Fe1 Mn1 Ni1 Pt1 [P4mm, no. 99] / LDA (remark: doubtful: it relaxed to a cell whose proportions differ from the given one's by over 8%) / cell volume per atom: 12 Å³ per atom
lead zirconate [Amm2, no. 38] / PET-OMat-S (machine-learned potential) / cell volume per atom: 15 Å³ per atom; vs experiment: volume = 14.36 Å³/atom (diffraction)
In2GaAlSb4 [Pmm2] / PBE / cell volume per atom: 33 Å³ per atom
MgHgZn2Te4 [P-4m2] / PET-OMat-S (machine-learned potential) / cell volume per atom: 33 Å³ per atom
CdZn3S2Se2 [P3m1], +2.4% uniaxial strain along [1-100] / Stillinger-Weber (force field) / cell volume per atom: 23 Å³ per atom
Ge1 O8 Si3 [Fmm2, no. 42] / PBEsol / cell volume per atom: 19 Å³ per atom
F1 H1 Sn2 [P-4m2, no. 115], P = 6 GPa / PBEsol / cell volume per atom: 16 Å³ per atom
Au1 C6 [P6/mmm, no. 191] / PBEsol / cell volume per atom: 12 Å³ per atom
α-tin monoxide [P4/nmm, no. 129] / vdW-DF-C09 / cell volume per atom: 18 Å³ per atom; vs experiment: volume = 18.13 Å³/atom (296 K, diffraction)
B4 Nb1 Ti1 [P6/mmm, no. 191] / PBEsol / cell volume per atom: 9 Å³ per atom
magnesium fluoride [Imma, no. 74], Imma input geometry / PET-MAD-S 1.6 (machine-learned potential) / cell volume per atom: 18 Å³ per atom; vs experiment: MgF2 (P42/mnm): volume = 10.87 Å³/atom (diffraction)
Ag1 Al2 Cd4 Ir1 [R3m, no. 160], P = 15 GPa / PBE / cell volume per atom: 16 Å³ per atom
Ca1 Mn1 O6 Sr1 Zr1 [Pmmm, no. 47] / CHGNet 0.3.0 (machine-learned potential) / cell volume per atom: 13 Å³ per atom
wurtzite ZnS [P63mc], -1% biaxial strain in the (10-10) plane / revPBE+D3 / cell volume per atom: 19 Å³ per atom; vs experiment: unstrained ZnS (P63mc): volume = 19.81 Å³/atom (diffraction)
La1 Pt2 Ti1 [Fm-3m, no. 225] / r2SCAN (remark: not the ground state) / cell volume per atom: 21 Å³ per atom
C2 Ge2 Si3 Sn1 [P3m1, no. 156], (0001)-plane biaxial strain: -1% / GFN1-xTB (tight binding) / cell volume per atom: 17 Å³ per atom
Hf2 O8 Si1 Zr1 [I-4m2, no. 119], (001)-plane biaxial strain: +0.75% / PBEsol / cell volume per atom: 12 Å³ per atom
AlCo2Ni [P21/m] / PBEsol / cell volume per atom: 11 Å³ per atom
Al1 Ga3 P4 [R3m, no. 160] / SevenNet-0 (machine-learned potential) / cell volume per atom: 21 Å³ per atom
stishovite (SiO2) [P42/mnm], at 9 GPa / CHGNet 0.3.0 (machine-learned potential) / cell volume per atom: 8 Å³ per atom; vs experiment: SiO2 (P42/mnm) at ambient pressure: volume = 7.77 Å³/atom (300 K, diffraction)
Bi1 Sb1 Se3 [R3m, no. 160] / MACE-MPA-0 (machine-learned potential) (remark: doubtful: it relaxed to a cell whose proportions differ from the given one's by over 8%) / cell volume per atom: 27 Å³ per atom
Hf1 Nb1 O8 Ti2 [Cmm2, no. 35] / PBEsol / cell volume per atom: 11 Å³ per atom
Si8 Ta1 V2 Zr1 [C222, no. 21] / PET-OMat-S (machine-learned potential) / cell volume per atom: 14 Å³ per atom
H2 Ni2 Th1 [P6/mmm, no. 191] / MS2 / cell volume per atom: 11 Å³ per atom; vs experiment: volume = 10.25 Å³/atom (diffraction)
hexagonal close-packed ruthenium, P = 8 GPa / PBEsol / cell volume per atom: 13 Å³ per atom; vs experiment: Ru (P63/mmc) at ambient pressure: volume = 13.55 Å³/atom (diffraction)
Ga1 N6 Sc4 Y1 [C2, no. 5] / r2SCAN / cell volume per atom: 12 Å³ per atom
ZrHfSiO6 [P2221], P2221 order with 100% unlike pairs / MACE-MPA-0 (machine-learned potential) / cell volume per atom: 21 Å³ per atom
Mg2Pb3As3 [P4mm] / MACE-MPA-0 (machine-learned potential) / cell volume per atom: 25 Å³ per atom
Al1 Au1 Se2 [P6₃/mmc, no. 194] / SevenNet-0 (machine-learned potential) / cell volume per atom: 24 Å³ per atom
Cl1 O4 P1 Y4 [C2/m, no. 12] / SevenNet-0 (machine-learned potential) / cell volume per atom: 18 Å³ per atom
Cu2 In1 O4 Sc1 [C2/m, no. 12], (010)-plane biaxial strain: -4.5% / LDA / cell volume per atom: 12 Å³ per atom
hafnium disilicide [P6/mmm, no. 191] / r2SCAN / cell volume per atom: 16 Å³ per atom; vs experiment: HfSi2 (Cmcm): volume = 16.23 Å³/atom (diffraction)